Task: estimate the HSE06@PBE result for ordered Ge$_{0.5}$Si$_{2.5}$N$_{4}$ (Pm, no. 6) (-3% biaxial strain in the (001) plane, other dimensions held).
Answer: calculated bandgap energy 5.94 eV

Q: What does optB88-vdW give for CNTi$_{2}$ (R$\bar{3}$m, no. 166) (+2.25% shear strain between [0001] and [11-20])?
A: The DOS within ~0.2 eV of E$_{F}$ is 0.341 states/eV per atom and the mean Fermi speed is 5.784 10⁵ m/s.

Task: estimate the MACE-MPA-0 (machine-learned potential) result for AgNa$_{2}$NbO$_{4}$ (P$\bar{6}$m2, no. 187).
Answer: V/N 14.5 Å³/atom

Q: What does SevenNet-0 (machine-learned potential) give for a 2D slab of SbScSeTe$_{2}$?
A: The lowest optical-branch frequency at the BZ center (negative for an imaginary mode) is 36.00 cm⁻¹.

Q: What does r²SCAN give for TiTaRu2 (P4/mmm) (+2% uniaxial strain along [001])?
A: The DOS within ~0.2 eV of E$_{F}$ is 0.746 states/eV per atom, the mean Fermi speed is 3.460 10⁵ m/s, the ΔE vs. the undeformed cell is 2.953 meV atom⁻¹ and the stress along the uniaxial loading direction (positive for tension) is 3.155 GPa.

Task: estimate the PET-MAD-S 1.6 (machine-learned potential) result for Bi4Si3O12 (I-43d) (-1.6% uniaxial strain along [001]).
Answer: ΔE vs. the undeformed cell 1.564 meV atom⁻¹ and stress along the uniaxial loading direction (positive for tension) -2.181 GPa

In the lab, Cd (P63/mmc) at ambient pressure shows a volume of 21.59 Å³/atom (diffraction).
Q: What does PBEsol+D3(BJ) give for face-centered cubic Cd (at 8 GPa)?
A: The V/N is 18.0 Å³/atom.

Q: What does HSE06@PBE give for tantalum molybdenum rhenium sulfide (TaMo2ReS8) (Pmm2) ((010) in-plane biaxial strain of -1%)?
A: The calculated smallest valence-to-conduction band gap at the same k-point is 1.850 eV.

Task: estimate the GGA-PBEsol result for GePd$_{3}$Y (P4mm, no. 99) (+3% biaxial strain in the (001) plane).
Answer: lattice strain Δd/d$_{0}$ of the (001) planes -3.230 %

Task: estimate the GGA-PBE result for rock-salt AsGa (Fm$\bar{3}$m, no. 225).
Answer: DOS within ~0.2 eV of E$_{F}$ 0.551 states/eV per atom and mean Fermi speed 9.406 10⁵ m/s

In the lab, In0.5Ga0.5N (alloy, wurtzite, P63mc) shows a band gap of 1.75 eV (film, 295 K, optical absorption).
Q: What does GGA-PBE give for InGaN2 (Pmc21) (-1% uniaxial strain along [001])?
A: The calculated smallest valence-to-conduction band gap at the same k-point is 0.447 eV.

Task: estimate the GGA-PBEsol result for AgCs$_{2}$F$_{6}$Ti (Fm$\bar{3}$m, no. 225) (on the lattice of Rb2AgTiF6).
Answer: net spin moment 0.10 μB/atom

Experiment gives SnTe (Fm-3m) a zone-centre TO phonon of 3.2 meV (rock salt, 4 K).
Q: What does PET-OMAD-S (machine-learned potential) give for rock-salt SnTe (Fm$\bar{3}$m, no. 225) (remark: without LO-TO splitting)?
A: The highest Γ-point phonon frequency is 32 cm⁻¹.

Q: What does GGA-PBEsol give for IrCoNiAl3 (P3m1)?
A: The net spin moment is 0.03 μB/atom.

Q: What does LDA give for TeMoO6 (P4/mbm) (remark: doubtful: it includes the strain energy of another functional's geometry)?
A: The formation energy is -1.70 eV atom⁻¹.

Task: estimate the GGA-PBE result for GeHfMg$_{2}$O$_{6}$ (R3, no. 146).
Answer: m$_{e}$* 0.45 m_e